Simulation summary

CdHg₅S₄Te₂ [P3m1], +3% uniaxial strain along [11-20], other dimensions held / Stillinger-Weber (force field) (remark: without LO-TO splitting) / ω_max(Γ) 348 cm^-1
Cs₂SrZnBr₆ [Fm3̄m] / r2SCAN meta-GGA / volume per atom 35 Å3/atom
Y₂S₃ [C2/m] / r2SCAN meta-GGA / average electronic part of the relative permittivity 5.415 / n_avg (long-wavelength limit, mean over directions) 2.327 [experiment: Y2S3 (P21/m): refractive index 2.61 (at 589 nm)]
Y₂LaInO [P4/mmm], on the lattice of Y2ScInO / HSEsol / density of electronic states g(E) within roughly 0.2 eV on either side of the Fermi level 0.398 states/eV per atom
Rb4HgP2 [R-3m] / HSE06 hybrid DFT / θD^el 140.5 K
BaLuO6I [P312] / DFT-LDA (remark: doubtful: it includes the strain energy of another functional's geometry) / E_form -2.3 eV/atom
Ca₂RuIrGaSi [Pmm2] / PET-MAD-S 1.6 (machine-learned potential) / volume per atom 21 Å3/atom
In2Ga2P3As [R3m] / r2SCAN meta-GGA / volume per atom 24 Å3/atom
La₂PtZnN [P4/mmm] / DFT (PBEsol) / density of electronic states g(E) within roughly 0.2 eV on either side of the Fermi level 0.508 states/eV per atom / GH 45.95 GPa / Young's modulus (Voigt–Reuss–Hill average) 119.7 GPa / elastic modulus C11 175.5 GPa / elastic modulus C12 62.67 GPa / elastic modulus C13 65.55 GPa
ordered KAuSe₀.₅Te₀.₂₅S₀.₂₅ [Imm2] / DFT (PBEsol) (remark: without LO-TO splitting) / ω_max(Γ) 331 cm^-1
Si2CGe [P-4m2], -1.5% uniaxial strain along [100], other dimensions held / HSE06 hybrid DFT / energy relative to the unstrained structure 2.999 meV/atom / longitudinal stress in uniaxial tension (+) or compression (−) -4.261 GPa
ordered K₀.₅Na₀.₅ICl₂ [P1̄] / r2SCAN meta-GGA / low-frequency dielectric constant 8
Mg3SnO [Pm-3m] / WC / lowest q = 0 optical phonon frequency ν_opt (minus sign if imaginary) 154.0 cm^-1
WRh [P4/nmm] / DFT (PBEsol) / elastic modulus C33 387.2 GPa / elastic modulus C44 154.5 GPa / ν (Hill average) 0.336 / isotropic aggregate VP 5.312 km/s / S-wave velocity of the polycrystalline material 2.642 km/s / θD^el 361.2 K
CdRh₂Al [Fm3̄m], on the lattice of CdRh2In / DFT (PBEsol) (remark: without LO-TO splitting) / ω_max(Γ) 202 cm^-1
ScPt₅Si [P4/mmm] / DFT (PBEsol) / electrical resistivity at 300 K 11 μΩ·cm
CsCl-type AuMg / SOGGA / density of electronic states g(E) within roughly 0.2 eV on either side of the Fermi level 0.280 states/eV per atom / ⟨vF⟩ 13.38 10⁵ m/s
La₃ScO [Pm3̄m] / DFT-LDA / compression modulus 68 GPa
SrGa2O4 [P21] / MACE-MPA-0 (machine-learned potential) / lowest q = 0 optical phonon frequency ν_opt (minus sign if imaginary) 58.62 cm^-1
ordered Sr₀.₅Ca₀.₅Bi₂O₄ [Cm], -1.2% biaxial strain in the (100) plane / r2SCAN+D4 / volume per atom 17 Å3/atom
Ni₂Ge₃O₈ [C2/m] / r2SCAN meta-GGA (remark: doubtful) / reciprocal of the direction-averaged inverse hole effective mass 1.854 m_0
t-ZrO₂ / PET-OMat-S+D3(BJ) (machine-learned potential) / volume per atom 11 Å3/atom [experiment: volume 11.16 Å³/atom (diffraction)]
scheelite-type ZrSiO₄, +0.8% biaxial strain in the (001) plane / rigid-ion Morse (force field) / volume per atom 10 Å3/atom [experiment: unstrained ZrSiO4 (I41/a): volume 10.09 Å³/atom (diffraction)]
L12 TiRh₃, +3% uniaxial strain along [001] / PET-OMAD-S (machine-learned potential) / energy relative to the unstrained structure 8.992 meV/atom / longitudinal stress in uniaxial tension (+) or compression (−) 7.014 GPa